| Crystal | Space group | System | Method | Remark | Result | experimental value |
|---|---|---|---|---|---|---|
| VMo3S6Se2 | Imm2 | - | rev-vdW-DF2 | doubtful | DOS within ~0.4 eV of EF 0.315 states/eV per atom | - |
| AlB2-type ScB2 | - | F_B defect, 1 out of 16 | r2SCAN | - | DOS within ~0.4 eV of EF 0.266 states/eV per atom | - |
| hafnium titanium carbide Hf2TiC3 | P-3m1 | neutral V_Hf defect (site 2 of 2), 48-atom supercell | HSE06 | - | DOS within ~0.4 eV of EF 0.197 states/eV per atom | - |
| intermetallic Ta2MoCo8Ni | P3m1 | neutral V_Ta defect (next to 10 Co, 3 Ni and 3 Ta), 36-atom supercell | PBEsol | - | DOS within ~0.4 eV of EF 1.357 states/eV per atom; degree of spin polarisation around EF -24.56 %; total spin magnetic moment of the cell 18.33 μ_B; maximum site-projected spin moment 1.598 μ_B | - |
| TiPd7 | Fm-3m | neutral Ti vacancy, 32-atom cell | r2SCAN | - | DOS within ~0.4 eV of EF 1.076 states/eV per atom | - |
| intermetallic TiMoAl4 | I-4m2 | - | optB88-vdW | - | DOS within ~0.4 eV of EF 0.646 states/eV per atom | - |
| B2 RuAl | Pm-3m | - | AM05 | - | DOS within ~0.4 eV of EF 0.768 states/eV per atom | - |
| TaNb3As2P2 | C2 | Pb substituting for As (site 2 of 2), 1 in 8 | HSE06 | - | DOS within ~0.4 eV of EF 0.227 states/eV per atom | - |
| Hf3Zr3NbN7 | Cm | - | HSE06 | - | DOS within ~0.4 eV of EF 0.271 states/eV per atom | - |
| molybdenum carbide Mo2C | I4/mcm | - | LAK | - | DOS within ~0.4 eV of EF 0.547 states/eV per atom | - |
| Hf3AlN | Cmcm | - | PBEsol | - | DOS within ~0.4 eV of EF 0.507 states/eV per atom; GH 103.9 GPa; polycrystalline Young's modulus (Hill) 256.7 GPa; νH 0.235; longitudinal acoustic velocity (polycrystalline average) 5.060 km/s; speed of sound (shear waves, polycrystal) 2.979 km/s | Hf3AlN (phase not stated): shear modulus 100 GPa (ceramic), Young's modulus 246 GPa (ceramic) |
| intermetallic RhCo4Ga5 | P4/mmm | - | PBEsol | - | DOS within ~0.4 eV of EF 0.539 states/eV per atom; degree of spin polarisation around EF 7.47 %; maximum site-projected spin moment 0.217 μ_B | - |
| intermetallic CaMg2Rh | Pnma | In_Mg defect, 1 out of 16 | HSE03 | - | DOS within ~0.4 eV of EF 0.427 states/eV per atom | - |
| intermetallic In6Ga | C2/m | Mg_In defect (next to 2 Ga and 10 In), 1 out of 24 | OFR2 | - | DOS within ~0.4 eV of EF 0.395 states/eV per atom | - |
| intermetallic FeCo2Pt5Ni2 | P4/mmm | - | r2SCAN | - | DOS within ~0.4 eV of EF 0.869 states/eV per atom; degree of spin polarisation around EF -60.14 %; maximum site-projected spin moment 3.263 μ_B | - |
| lanthanum platinum nickel silicide La2Pt3NiSi4 | P-4m2 | - | r2SCAN | - | DOS within ~0.4 eV of EF 0.509 states/eV per atom | - |
| B1 ScSe | - | N_Se defect, 1 out of 16 | PBEsol | - | DOS within ~0.4 eV of EF 0.582 states/eV per atom | - |
| Nb6CP2 | C2/m | neutral V_Nb defect (3-fold site), 27-atom supercell | r2SCAN-L | - | DOS within ~0.4 eV of EF 0.532 states/eV per atom | - |
| intermetallic Ru2RhCo4 | Cm | - | r2SCAN | - | DOS within ~0.4 eV of EF 1.047 states/eV per atom; degree of spin polarisation around EF -28.09 %; maximum site-projected spin moment 1.971 μ_B | - |
| strontium tantalum oxide Sr3Ta4O12 | Im-3 | neutral V_Ta defect, 38-atom supercell | HSE06 | - | DOS within ~0.4 eV of EF 0.138 states/eV per atom | - |
| Ni3CoGeSi3 | Pmm2 | Au_Ni defect (10-fold site), 1 out of 12 | PBEsol | - | DOS within ~0.4 eV of EF 0.230 states/eV per atom | - |
| tungsten titanium molybdenum sulfide W2TiMoS8 | Pmm2 | neutral V_S defect (next to 1 Mo and 2 W), 24-atom supercell | HSE06+D3(BJ) | - | DOS within ~0.4 eV of EF 0.192 states/eV per atom | - |
| NbTi4CN4 | I4/mmm | - | r2SCAN | - | DOS within ~0.4 eV of EF 0.409 states/eV per atom | - |
| Fe3Ge | Pm-3m | - | PBEsol | - | DOS within ~0.4 eV of EF 0.932 states/eV per atom; degree of spin polarisation around EF -52.18 %; maximum site-projected spin moment 2.140 μ_B | ordered moment 2.2 μB (for Fe, magnetization and Mossbauer spectroscopy) |